compound; space group; observed; functional; remark; energy of formation [eV per atom]
CoNi5; P4/mmm, #123; -; MACE-MPA-0 (machine-learned potential); -; 0.0
BeCd2Te3; Cc, #9; -; DFT-LDA; -; -0.3
C3Hf2NTa2; Pmmm, #47; -; HSE06 hybrid DFT; -; -1.0
Bi2SSc3; Immm, #71; -; GGA-PBEsol; -; -1.1
ordered In0.4Ga0.6As0.8Sb0.2; R3m, #160; -; DFT-LDA; doubtful: it includes the strain energy of another functional's geometry; -0.2
HfZrTiTeSe5; P1; -; BEEF-vdW; -; -1.2
Ga3Al2N2Sb3; R3m; -; HSE06 hybrid DFT; -; 0.2
GaLiMoOs; F-43m, #216; -; r2SCAN+SOC; -; -0.2
PtS10Sn2Zr2; P-3m1, #164; -; vdW-DF-cx; -; -1.1
ordered MgAl1.5Ga0.5O4; Cm, #8; -; DFT-LDA; -; -3.1
NaAlO2; I-42d; NaAlO2 (Pna21): formation enthalpy -1130 kJ/mol, or -2.94 eV/atom (298 K, thermochemical tables); GGA-PBEsol; -; -2.6
In2Al3Sb5; Imm2; -; BLYP+D3(BJ); doubtful: it includes the strain energy of another functional's geometry; -0.2
ZnSe; I4/m; ZnSe (F-43m): formation enthalpy -160 kJ/mol (298 K, thermochemical tables); MACE-MPA-0 (machine-learned potential); -; -0.6
AuCa2Mg3; R-3m, #166; -; optPBE-vdW; -; -0.4
Ba2Li2S5Zr; C2/m, #12; -; BEEF-vdW; -; -1.9
ordered In0.125Ga0.5Al0.375P; R3m, #160; -; GGA-PBEsol; -; -0.4
CN4Ti2; P-3m1, #164; -; SCAN+rVV10; -; -1.1
AgHg2InSe2Te2; Fmm2, #42; -; PET-MAD-S 1.6 (machine-learned potential); -; -0.3
CSiVZr; P-3m1, #164; -; PET-OMAD-S (machine-learned potential); -; -0.7
AgCaPd2Zn2; P-3m1, #164; -; r2SCAN+rVV10; -; -0.4
AlNaSe2; R3m, #160; -; r2SCAN meta-GGA; -; -1.2
magnesium hafnate; R-3, #148; -; MS0; -; -3.4
ZnAl4P4S; R3m; -; vdW-DF-C09; doubtful: it includes the strain energy of another functional's geometry; -0.7
Ir4SrY; F-43m, #216; -; DFT-LDA; doubtful: it includes the strain energy of another functional's geometry; -0.5